Computed values

DFT-r2SCAN gives La2CuGe (space group Fm-3m) a volume of 25.5 Å³ per atom. OFR2 predicts that alpha-V2O5 (space group Pmmn) (remark: doubtful: it includes the strain energy of another functional's geometry) has a formation energy of -2.37 eV per atom. Experimentally, it has a formation enthalpy of -1551 kJ/mol (orthorhombic, 298 K). MACE-MPA-0 (machine-learned potential) predicts that the potassium rubidium sulfide KRbS (space group P6₃/mmc, no. 194) has a formation energy of -0.92 eV per atom. HISS predicts that W2TiSiC4 (space group P3m1) (+1% biaxial strain in the (0001) plane) has a calculated band gap of 0.00 eV. DFT-r2SCAN gives delafossite PdCoO₂ (+1.6% biaxial strain in the (10-10) plane, other dimensions held) a lowest optical phonon at the zone centre (negative if imaginary) of 158.0 cm⁻¹. DFT (LDA) gives 3C-aluminum nitride a calculated band gap of 3.25 eV. Experiment gives it a band gap of 5.34 eV (zincblende). RPA@r²SCAN gives GaSiCN (space group P3m1, no. 156) a formation energy of -0.52 eV per atom. DFT-PBEsol gives intermetallic TiV₄W (space group F4̄3m, no. 216) a density of states within about 0.2 eV of the Fermi level of 1.504 states/eV per atom. rVV10 predicts that ScAuTe3 (space group Cmc21) has a density of states within about 0.2 eV of the Fermi level of 0.532 states/eV per atom. DFT-PBEsol predicts that ordered Mg₀.₂₅Zn₀.₇₅Te (space group P4̄3m, no. 215) (+3% biaxial strain in the (110) plane) has a lowest optical phonon at the zone centre (negative if imaginary) of 54.28 cm⁻¹. DFT-HSE06 predicts that LiCuInAlTe₄ (space group I4̄, no. 82) has a formation energy of -0.64 eV per atom. DFT (LDA) gives ordered Ge₀.₅Si₀.₅ (space group P4/nmm, no. 129) (on the lattice of PdSi) a density of states within about 0.4 eV of the Fermi level of 0.347 states/eV per atom. DFT-r2SCAN predicts that the cesium lithium cadmium fluoride Cs₂LiCdF₆ (space group I4/mmm, no. 139) has a lowest optical phonon at the zone centre (negative if imaginary) of 79.62 cm⁻¹. mBEEF predicts that CsRb₂AsF₆ (space group R3, no. 146) has an electron effective mass of 1.61 electron masses. PET-MAD-S 1.6 (machine-learned potential) gives intermetallic ZrPdSn (space group F4̄3m, no. 216) (+2% biaxial strain in the (111) plane, other dimensions held) (remark: without LO-TO splitting) a highest zone-center phonon of 190 cm⁻¹. HISS gives Mg₂Cd₄TeSSe₄ (space group C2/m, no. 12) a calculated band gap of 0.66 eV. DFT (LDA) gives ordered Ge₀.₇₅Si₀.₂₅O₂ (space group P2/m, no. 10) a calculated smallest direct gap of 2.374 eV. DFT-r2SCAN gives Rb2InAlS4 (space group P2/m) (remark: doubtful) a hole mass (harmonic mean over directions) of 0.776 m_e. DFT-r2SCAN predicts that intermetallic Ti₃Mo₅ (space group C2, no. 5) has a mean distance from the Ti site to its 14 nearest neighbours of 2.918 Å. DFT-r2SCAN gives D022 MoNi₃ a density of states within about 0.2 eV of the Fermi level of 0.720 states/eV per atom, a mean Fermi velocity of 3.251 10⁵ m/s, a shear modulus (Hill average) of 103.7 GPa, a Young's modulus (Hill average) of 274.0 GPa, an elastic constant C11 of 344.8 GPa and an elastic constant C12 of 225.2 GPa. DFT-HSE06 predicts that intermetallic AgAl₃ (space group Cmcm, no. 63) (remark: doubtful: it includes the strain energy of another functional's geometry) has a formation energy of 0.02 eV per atom. DFT-r2SCAN predicts that intermetallic ZrTaGa (space group Imma, no. 74) has a phonon-limited resistivity at 300 K of 53.7 μΩ cm. DFT-HSE06 predicts that w-boron nitride (space group P6₃mc, no. 186) (+3.38% shear strain between [1-100] and [11-20]) has a calculated band gap of 6.38 eV. As measured, unstrained BN (hexagonal, P63/mmc) has a band gap of 5.95 eV. DFT-HSE06 gives CsMgSbBr₆ (space group P312, no. 149) (at 1.5 GPa) a volume of 36.3 Å³ per atom. DFT (LDA) predicts that the niobium molybdenum oxide Nb₂MoO₈ (space group P1, no. 1) (+1.6% biaxial strain in the (001) plane) has an energy relative to the unstrained cell of 5.604 meV/atom and a mean in-plane stress, positive in tension of 3.997 GPa. DFT-r2SCAN gives CuO (cupric oxide) (space group P4₂/mmc, no. 131) a volume of 10.7 Å³ per atom. Experimentally, CuO (C2/c) has a volume of 10.11 Å³/atom (diffraction). LAK predicts that intermetallic MoCu₃Zn₂ (space group P4/mmm, no. 123) has a density of states within about 0.2 eV of the Fermi level of 0.417 states/eV per atom. DFT-HSE06 predicts that BiAsTa₂O₈ (space group P1̄, no. 2) has a calculated band gap of 4.01 eV. DFT-PBEsol gives PrCoCuB2 (space group F222) a volume of 12.3 Å³ per atom. DFT-r2SCAN gives TlInPbBr₂I₂ (space group Cm, no. 8) a hole mass (harmonic mean over directions) of 0.992 m_e, a highest zone-centre vibration of the computed cell of 117.8 cm⁻¹ and an energy of mixing from In2PbBr2I2 and Tl2PbBr2I2 in the C2/m structure of -1.225 meV/atom. r²SCAN0 gives the strontium zinc oxide Sr₃ZnO₄ (space group Cmmm, no. 65) a calculated smallest direct gap of 4.553 eV. PET-OMat-S (machine-learned potential) predicts that BiO2 (space group C2/c) (-0.8% uniaxial strain along [100]) (remark: without LO-TO splitting) has a highest zone-center phonon of 630 cm⁻¹.